compound & space group & functional & result & lab value \\
\hline
Rb₂KU₂O₇ & Cmcm, orthorhombic & r2SCAN+U & spontaneous magnetization 0.055 T & - \\
La₃Cu₂In₉ & Immm, orthorhombic & DFT-r2SCAN & D(EF) 0.42 per eV per atom & - \\
thallium(I) telluride & C2/c, monoclinic & r2SCAN+rVV10 & average volume per atom 33.1 Å^3/atom & volume 32.68 Å³/atom (293 K, diffraction) \\
AgMoTeO6 & P-31c & DFT-r2SCAN & average Bader volume of Ag 18.9 Å³; average Bader volume of Mo 9.6 Å³; average Bader volume of Te 9.2 Å³; average Bader volume of O 13.9 Å³ & - \\
Ag₂Au₃In & Cmmm, orthorhombic & DFT-r2SCAN & average Bader volume of Ag 16.2 Å³; average Bader volume of Au 20.1 Å³; average Bader volume of In 16.1 Å³ & - \\
MnAg₃Zn₁₂ & P4/mmm, tetragonal & DFT-r2SCAN & Vzz at the Mn nucleus 0.85 ×10²¹ V/m²; asymmetry parameter η of the Mn EFG tensor 0.00; unsigned quadrupole coupling constant (QCC) of Mn 6.77 MHz; highest-frequency Mn NQR line 2.03 MHz & - \\
BaCuF₆ & R3̄m, rhombohedral & DFT-r2SCAN & average Bader charge of Ba 1.78 e; average Bader charge of Cu 1.83 e; average Bader charge of F -0.60 e & - \\
manganese(III) phosphate & C2/c, monoclinic & r2SCAN+U & magnetic moment per atom 0.67 μ_B/atom & - \\
C14H8CuF4O5 & P-1 & r2SCAN+rVV10 & number of 2p electrons per oxygen atom in filled states 4.8; occupied O 2p band center relative to the valence band maximum -4.31 eV; number of 2p electrons per fluorine atom in filled states 5.3; occupied F 2p band center relative to the valence band maximum -5.95 eV & - \\
FeCo₄Ir & P4/mmm, tetragonal & DFT-r2SCAN & reflectance dip wavelength 520 nm; reflectivity at the dip wavelength 49 % & - \\
Ni₂Ir & C2/m, monoclinic & DFT-r2SCAN & C11 410 GPa; C12 168 GPa; C13 135 GPa; C22 410 GPa; C23 198 GPa; C33 393 GPa & - \\
In₂CrZr₂Se₆ & C2/m, monoclinic & r2SCAN+rVV10 & C11 89.3 GPa; C12 18.4 GPa; C13 20.6 GPa; C22 75.0 GPa; C23 15.1 GPa; C33 57.0 GPa & - \\
AuGaTe₂ & Ibam, orthorhombic & r2SCAN+rVV10 & Im ε_inter at ħω = 0.5 eV 0.73; Im ε_inter at ħω = 0.75 eV 0.54; Im ε_inter at ħω = 1 eV 0.49; Im ε_inter at ħω = 1.25 eV 0.54; Im ε_inter at ħω = 1.5 eV 1.2; Im ε_inter at ħω = 2 eV 5.3 & - \\
KGeVTe3 & P21/m & r2SCAN+rVV10 & theoretical minimum direct band gap 0.38 eV; theoretical electronic band gap Eg with SOC included 0.16 eV & - \\
PtIn₆Bi₂ & P6̄2m, hexagonal & r2SCAN+rVV10 & width of the hyperbolic region 0.00 eV; mean interband ε″ (800–2500 nm) 68 & - \\
BaFeO₃ & P6₃/mmc, hexagonal & r2SCAN+U & average volume per atom 13.1 Å^3/atom & BaFeO3 (R3m): volume 13.08 Å³/atom (293 K, diffraction) \\